{"compound": "CdO6Sn3Zn2", "space_group": "P4mm, No. 99", "method": "HSE06@PBE", "calculated direct gap E_g,dir [eV]": 1.462}
{"compound": "ordered Hf0.25Ti0.75O2", "space_group": "Cm, No. 8", "system": "under +6.75% shear between [100] and [010]", "method": "hybrid DFT (HSE06)", "calculated direct gap E_g,dir [eV]": 4.617}
{"compound": "rhombohedral CdO3Ti", "system": "+1% equibiaxial strain in (0001)", "measured": "CdO3Ti (R-3): band gap 4.03 eV (film, 174.85 nm, UV-Vis transmission)", "method": "hybrid DFT (HSE06)", "calculated direct gap E_g,dir [eV]": 4.739}
{"compound": "Sr2ZrSnO6", "space_group": "I4/m", "system": "on the lattice of Sr2ZrPbO6", "method": "DFT-PBE", "calculated direct gap E_g,dir [eV]": 3.108}